First-principles data

* hexagonal NaS2 in P63/mmc, no. 194: PBE+D3(BJ) atomic volume 18.6 Å³ per atom; vs experiment: NaS2 (I-42d): volume 22.62 Å³/atom (diffraction)
* orthorhombic ZrSnGe2O8 in Pmm2, no. 25: PBE+D3(BJ) atomic volume 11.0 Å³ per atom
* orthorhombic RuWO4 in Cmmm, no. 65, -2.25% biaxial strain in the (100) plane: r2SCAN atomic volume 10.5 Å³ per atom
* rhombohedral Fe3Ru3S8 in R-3m, no. 166: PBE atomic volume 16.2 Å³ per atom
* tetragonal MnKAs in P4/nmm, no. 129: PET-OMat-S (machine-learned potential) atomic volume 24.0 Å³ per atom
* CuCl in Fm-3m: PBEsol atomic volume 15.9 Å³ per atom; vs experiment: CuCl (P63mc): volume 21.25 Å³/atom (diffraction)
* tetragonal HfAl2BaO6 in P4/mmm, no. 123: r2SCAN atomic volume 10.4 Å³ per atom
* rhombohedral Cd5SSe4 in R3m, no. 160: PBEsol atomic volume 27.5 Å³ per atom
* rhombohedral Zn4MgS5 in R3m, no. 160, +3% biaxial strain in the (0001) plane: LDA atomic volume 20.0 Å³ per atom
* fluorite-type SnO2: vdW-DF-cx atomic volume 11.4 Å³ per atom; vs experiment: SnO2 (P42/mnm): volume 11.91 Å³/atom (diffraction)
* orthorhombic Al2In3P5 in Imm2, no. 44: PBEsol atomic volume 23.2 Å³ per atom
* cubic NiHfSi in F-43m, no. 216, +1.5% biaxial strain in the (001) plane: PBEsol atomic volume 15.9 Å³ per atom
* spinel Ga2MgO4: r2SCAN atomic volume 10.5 Å³ per atom
* rhombohedral AlGa2ScO6 in R3, no. 146, +3% biaxial strain in the (0001) plane: MACE-MPA-0 (machine-learned potential) atomic volume 10.5 Å³ per atom
* B2 FeCo in Pm-3m, no. 221, +1.6% uniaxial strain along [001]: MEAM (force field) atomic volume 11.7 Å³ per atom; vs experiment: unstrained FeCo (Pm-3m): volume 11.66 Å³/atom (diffraction)
* rhombohedral MoWS2Se2 in R3m, no. 160, at 1 GPa: PBE+D3(BJ) atomic volume 18.2 Å³ per atom